According to r2SCAN, cubic V4SiTe4Se4 in F-43m, No. 216 has an energy of the lowest non-altermagnetic order relative to the lowest altermagnetic order of -21.4 meV per magnetic atom.

At the r2SCAN level, Sr2CoGe2O7 in P-421m shows a highest magnetic moment on any atom of 2.44 μB, a spontaneous magnetization of 0.00 T and an energy of the lowest non-ferromagnetic order relative to the ferromagnetic state of -5 meV per magnetic atom. When it is measured, the ordered moment is 2.81 μB (for Co, 2.5 K, neutron powder diffraction) and the saturation moment per atom is 0.285 μB (in a saturating field, in the basal plane, 1.4 K, pulsed-field magnetization).

According to r2SCAN, Li3Ca2SbO6 in C2/m has a net magnetic moment μ of 0.00 Bohr magnetons per atom.

At the r2SCAN level, Li4WO5 in I4 shows a ΔHf of -2.36 eV atom⁻¹.

According to r2SCAN, the (10-14) surface plane of rhombohedral LiNO3 in R-3c, No. 167 has a γ_surf of 0.21 J/m².

At the r2SCAN level, orthorhombic CrFeP in Pnma, No. 62 shows a computed bandgap of 0.58 eV.

At the r2SCAN level, orthorhombic ZrPt2Cu in Pmmn, No. 59 shows a modulus of rigidity of 71 GPa and a modulus of elasticity of 190 GPa.

According to r2SCAN+DMFT at 600 K with a fixed double counting, paramagnetic, hexagonal TiCrAs in P-62m, No. 189 has an Eg (DMFT, paramagnetic) of 0.0 eV and a long-lived local magnetic moment (DMFT) of 1.08 μB.

According to r2SCAN, cubic ZrVF6 in Fm-3m, No. 225 has a mass density of 3.16 g/cm^3, a decomposition energy (negative if stable) of 0 meV per atom and a cohesive energy of the solid of 5.61 eV atom⁻¹.

According to r2SCAN, hexagonal La3FeInS7 in P6_3, No. 173 has a cell volume per atom of 23.7 A^3/atom. As measured, it has a volume of 23.27 Å³/atom (173 K, diffraction).

According to r2SCAN+U+rVV10, orthorhombic CrOF in Pmmn, No. 59 has a net magnetic moment μ of 0.00 Bohr magnetons per atom.

According to r2SCAN, rhombohedral La3ScO6 in R-3, No. 148 has a mass density of 5.62 g/cm^3, a decomposition energy (negative if stable) of 43 meV per atom and a cohesive energy of the solid of 6.99 eV atom⁻¹.